Simulation summary

GGA-PBEsol gives a (110)-oriented surface of Ba3Pd2Ge4 (space group C2/m) (4.0 Å film) an electron work function of 2.71 eV.

HSE06 hybrid DFT gives In5BAs6 (space group Pm) a calculated band-gap energy of 0.25 eV.

In the lab, undoped Fe3Al2Si3 (P-1) shows a band gap of 0.18 eV (polycrystal, Arrhenius plot of resistivity). HSE06 hybrid DFT gives Si-site Sn (11-fold site) in Fe3Al2Si3 (space group P-1) (4.17% Sn) a calculated largest gap near EF of 0.968 eV and a calculated electronic gap between occupied and empty levels of 0.968 eV.

As measured, In2Te3 (F-43m) has a volume of 35.18 Å³/atom (diffraction). optB88-vdW predicts that Bi2Te3-type In2Te3 (space group R-3m) has a volume of 32.3 Å^3/atom.